{"formula": "Al2Ga3P5", "sg": "Cm", "case": "under uniaxial strain of -3% in the [100] direction", "xc": "DFT-LDA", "energy relative to the unstrained cell [meV/atom]": 8.929, "uniaxial stress, positive in tension [GPa]": -4.719}
{"formula": "TiHf3Te8", "sg": "P2/m", "xc": "DFT (PBE)", "density of states within about 0.4 eV of the Fermi level [states/eV per atom]": 0.328}
{"formula": "Sn2MgCa", "sg": "P4/mmm", "xc": "DFT (PBE)", "energy of formation [eV/atom]": -0.41}
{"formula": "PCoO3", "sg": "P4mm", "case": "at a pressure of 5 GPa", "xc": "PET-MAD-S 1.6 (machine-learned potential)", "volume [Å³/atom]": 9.7}
{"formula": "TaAlC2", "sg": "P3m1", "xc": "DFT (PBEsol)", "energy of formation [eV/atom]": 0.05}
{"formula": "SnZnO3", "sg": "R32", "case": "at a pressure of 2.5 GPa", "xc": "DFT (PBEsol)", "volume [Å³/atom]": 11.3}
{"formula": "NiSr2TeO6", "sg": "I4/m", "experiment": "NiSr2TeO6 (C2/m): volume = 12.33 Å³/atom (diffraction)", "xc": "DFT (PBEsol)", "remark": "not the ground state", "volume [Å³/atom]": 12.3}
{"formula": "rock-salt CsBr", "sg": "Fm-3m", "xc": "DFT (PBEsol)", "mean electron mass [m_e]": 0.37}